Computed values

3R-ZrCl$_{2}$ was studied in DFT (LDA), where its computed band gap equals 0.80 eV.
Within DFT (LDA), Ga$_{2}$CrMn in Fm$\bar{3}$m is found to have a computed band gap of 0.00 eV.
A nanosheet of monoclinic In3TeSeS in Cm, no. 8 (1 layer thick) was studied in hybrid DFT (HSE06), where its computed band gap equals 2.29 eV.
Within DFT (LDA), the (010) surface of W3MoSi8 in Cmmm (3.9 Å film) is found to have a computed band gap of 0.00 eV.
Within HSEsol, the (100) surface of InGaAs2 in Pmn21 (4.2 Å film) is found to have a computed band gap of 2.20 eV. As measured, Ga0.5In0.5As (alloy) has a band gap of 0.8 eV (polycrystal, 100 K, direct, n = 5e16 to 2.5e18 cm-3, photoconductivity).
Within DFT-PBE, the (001) surface of HfO2 in Pbca (10.2 Å film) is found to have a computed band gap of 3.70 eV. When bulk HfO2 (amorphous) is measured, the band gap is 5.7 eV (electron energy loss spectroscopy).
Within DFT (r2SCAN), a (100) slab of GaSc$_{2}$N$_{3}$ in Cmc2$_{1}$ (10.7 Å film) is found to have a computed band gap of 1.39 eV.
B3 MgO was studied in HSE06@PBE, where its computed band gap equals 5.06 eV. In experiments on MgO (Fm-3m), the band gap is 7.8 eV (direct).
Within PBE+D4, a free-standing 2D crystal of GaS in P$\bar{6}$m2 (1 layer) is found to have a computed band gap of 2.56 eV. Experiment gives GaS (2H hexagonal, P63/mmc) a band gap of 2.7 eV (few layers, 5 layers, spectroscopic imaging ellipsometry).
Within DFT-PBE, a (010) slab of GeSiO$_{4}$ in P2$_{1}$/c (6.6 Å film) is found to have a computed band gap of 2.85 eV.
A (010) slab of IrTiSi$_{2}$ in Pmc2$_{1}$ (14.0 Å film) was studied in DFT-PBE, where its computed band gap equals 0.00 eV.
Within DFT (r2SCAN), a (001) slab of Ta$_{2}$HfSi$_{6}$ in C222 (19.9 Å film) is found to have a computed band gap of 0.00 eV.
The (001) surface of Al2SiO5 in Cmcm (4.5 Å film) was studied in HSE06@PBE, where its computed band gap equals 4.54 eV. In experiments on bulk Al2SiO5 (Pnma), the band gap is 9.1 eV (single crystal, XPS valence edge plus core-level electron energy loss onset).
Within AM05, a (11$\bar{2}$0) slab of BiNaTe$_{2}$ in R$\bar{3}$m (4.5 Å film) is found to have a computed band gap of 1.57 eV.
PtHfSe$_{3}$Te in Pm was studied in DFT (r2SCAN), where its computed band gap equals 0.00 eV.
TaTiSi$_{4}$ in F222 was studied in RPBE, where its computed band gap equals 0.00 eV.
Within DFT-PBEsol, a (0001) slab of hcp Mg in P6$_{3}$/mmc (5.2 Å film) is found to have a computed band gap of 0.00 eV. As measured, bulk Mg (hex, P63/mmc) has a band gap of 0 eV (a metal, no gap).
Within LAK, a free-standing 2D crystal of GaInSTe is found to have a computed band gap of 2.31 eV.
Within GW (G0W0 from PBE), rhombohedral GeSe (remark: doubtful) is found to have a computed band gap of 0.17 eV. In the lab, GeSe (Pnma) shows a band gap of 1.2 eV (optical).
BNbO$_{4}$ in I4$_{1}$/amd was studied in HSE06@PBE, where its computed band gap equals 4.96 eV.
Within DFT-PBE, a (110) slab of CuAu-type BiNa (9.7 Å film) is found to have a computed band gap of 0.00 eV. In the lab, bulk BiNa (L1_0, P4/mmm) shows a band gap of 0 eV (a metal, no gap).
Within HSE06@PBE, the (11-20) surface of A-type Y2O3 in P-3m1 (3.6 Å film) is found to have a computed band gap of 4.25 eV. Experiment gives bulk Y2O3 (Ia-3) a band gap of 5.6 eV (approximate).
Within HSEsol, a free-standing 2D crystal of MoWTe$_{4}$ is found to have a computed band gap of 1.50 eV.
Within HSEsol, a (001) slab of Cs$_{2}$O in Pnnm (10.5 Å film) is found to have a computed band gap of 1.23 eV. As measured, bulk Cs2O (R-3m) has a band gap of 2.0 eV (approximate).
HfSn$_{4}$Ge$_{3}$N$_{8}$ in Pm was studied in HSE06@PBE, where its computed band gap equals 1.43 eV.
Ag$_{2}$K$_{2}$SiGeO$_{6}$ in C2 was studied in PBE+D3(BJ), where its computed band gap equals 1.31 eV.
A (100) slab of SnAu$_{2}$Te$_{3}$ in Imm2 (4.6 Å film) was studied in DFT-PBEsol, where its computed band gap equals 0.00 eV.
A free-standing 2D crystal of In$_{4}$Te$_{3}$S was studied in hybrid DFT (HSE06), where its computed band gap equals 1.91 eV.
A (100) film of RuB2 (about 7 Å thick) was studied in r²SCAN+rVV10, where its computed band gap equals 0.00 eV.
Within HSE06@PBE, a (100) slab of rutile-type SiO$_{2}$ (4.2 Å film) is found to have a computed band gap of 6.63 eV. In experiments on bulk SiO2 (P42/mnm), the optical gap is 8.75 eV (single crystal, 290 K, optical absorption threshold).
A (100) slab of NiCoFe$_{2}$ in Pmma (7.0 Å film) was studied in DFT-PBEsol, where its computed band gap equals 0.00 eV.
Within hybrid DFT (HSE06), the (010) surface of Zn2NCl in Pna21 (10.9 Å film) is found to have a computed band gap of 3.41 eV. When bulk Zn2NCl (Pna21) is measured, the band gap is 3.21 eV.